| crystal | symmetry | system | functional | remark | result | lab value |
|---|---|---|---|---|---|---|
| Sr3NiO | Pm-3m | - | r²SCAN | - | density of electronic states g(E) within roughly 0.2 eV on either side of the Fermi level 0.526 states/eV per atom; Hill shear modulus 24.72 GPa; VRH-averaged elastic modulus E 62.72 GPa; second-order elastic constant C11 81.81 GPa; second-order elastic constant C12 26.94 GPa; second-order elastic constant C44 23.05 GPa | - |
| CoAg | P21/m | - | EAM (force field) | doubtful; without LO-TO splitting | highest optical phonon frequency at Γ 271 cm-1 | - |
| HgAg₂SiSe₃Te | Cm | +0.75% biaxial strain in the (010) plane | PET-OMat-S (machine-learned potential) | - | average volume per atom 28.3 A^3/atom | - |
| CaAuLi3 | I4mm | - | WC | doubtful: it includes the strain energy of another functional's geometry | enthalpy of formation -0.32 eV per atom | - |
| ScOF | R-3m | - | HSE06 | - | computed bandgap energy 6.27 eV | - |
| Pd₂CoZr₃Ge₃ | Amm2 | - | WC | - | computed bandgap energy 0.00 eV | - |
| C₈H₂₄Cl₂AuN₄O₈ | P1̄ | - | r²SCAN+D3(BJ) | - | density of electronic states g(E) within roughly 0.4 eV on either side of the Fermi level 0.060 states/eV per atom | - |
| CdCN₂ (cadmium cyanamide) | P6₃/mmc | - | HSE06 | - | computed min. direct gap 3.395 eV | - |
| chalcopyrite silver aluminum sulfide | - | - | B1WC | - | computed bandgap energy 3.02 eV | band gap 3.13 eV (chalcopyrite) |
| Pt₄ScLa₃ | P4/mmm | - | SevenNet-0 (machine-learned potential) | - | average volume per atom 23.0 A^3/atom | - |
| La₂SbTe | Cmme | - | PET-MAD-S 1.6 (machine-learned potential) | - | average volume per atom 34.6 A^3/atom | - |
| SrO₂ (strontium peroxide) | I4/mmm | -2% uniaxial strain along [100] | HSE06 | - | computed bandgap energy 4.60 eV | - |
| K2NiF4-type FeSr₂O₄ | - | spins up-down-up-down | LDA+U | - | magnetization M 0.00 μB per atom | - |
| AuRbC₂ | P4/mmm | - | PET-MAD-S 1.6+D3(BJ) (machine-learned potential) | - | average volume per atom 25.5 A^3/atom | - |
| PtI2Br | C2/c | -1% biaxial strain in the (001) plane | HSE06 | - | computed bandgap energy 1.06 eV | - |
| SiO₂ (silica) | I4₁/amd | - | non-SCC DFTB (tight binding) | - | average volume per atom 8.2 A^3/atom | SiO2 (P3221): volume 12.58 Å³/atom (298 K, diffraction) |